DyCoSi (Pnma): calculated and measured properties

### Volume
| source | value | notes |
|---|---|---|
| DFT (PBE) | 16.42 Å³/atom | calculated |
| r2SCAN meta-GGA | 16.51 Å³/atom | calculated |
| PET-OMat-S (machine-learned potential) | 16.59 Å³/atom | calculated |
| SevenNet-l3i5 (machine-learned potential) | 16.61 Å³/atom | calculated |
| measured | 16.86 Å³/atom | diffraction |